DFT results

compound; symmetry; system; measured; functional; V/N [Å3/atom]
Ag3AuO2; R-3m; -; -; r²SCAN; 18
GaMnS4Sc; Imma; -; -; r²SCAN; 20
Lu2Co3Al; R-3m; no spin; -; r²SCAN; 15
B2MgO6Sr2; C2/m; -; volume 11.35 Å³/atom (113 K, diffraction); r²SCAN+rVV10; 11
GeRh2Y2; C2/c; -; -; r²SCAN; 20
CdCu2S4Si; Pmn21; -; volume 19.24 Å³/atom (diffraction); r²SCAN; 19
Rh2SiY; P63/mmc; -; -; r²SCAN; 17
MoO6Ra3; Fm-3m; -; -; r²SCAN; 18
HIPbSe; P63mc; -; -; r²SCAN+rVV10; 31
K4MgMo3O12; P-1; -; -; r²SCAN; 17
Cl4CsMnTl; P4/nmm; -; -; r²SCAN+U; 30
Ca3Ga3Li; C2/m; -; -; r²SCAN; 25
rock-salt ThN; Fm-3m; -; volume 17.01 Å³/atom (diffraction); PBEsol; 17
AsLa5Pb3; P63/mcm; -; -; r²SCAN; 33
ordered Hf0.25Zr0.75O2; P1; -; -; r²SCAN; 11
MgCdGe2P4; I-4; -; -; r²SCANh; 22
KNa2Sb; Fm-3m; -; -; r²SCAN+rVV10; 28
CuAu-ordered In0.5Ga0.5Sb; -; -; -; HSEsol; 31
InSb2Te; P-3m1; -; -; r²SCAN+rVV10; 34
CeCu2Se4Tl2; C2/m; -; -; HSE06; 26
Al2CuIr; Cmme; -; -; r²SCAN; 13
B33 HfNi; Cmcm; -; -; r²SCAN; 16
cubic CaF6Zr; -; -; -; r²SCAN; 19
Gd3O6Y; R-3; -; -; r²SCAN; 16
As3BiCd2Si2; C2; -; -; HSE06; 26
Ca2O3Zn; P-3m1; -; -; r²SCAN; 12
ordered IrSn0.5Si0.5; Pmmn; -; -; r²SCAN; 17
stannite Cu2Se4SiZn; -; -; -; r²SCAN; 21
Ba2CuRh; P63/mmc; -; -; vdW-DF3-opt2; 34
CTlZr3; Pm-3m; no spin; -; r²SCAN; 19
MgO3Si; Pbca; -; volume 10.41 Å³/atom (diffraction); r²SCAN; 10
Ca2FeMoO6; P21/c; -; volume 11.52 Å³/atom (diffraction); r²SCAN+U; 12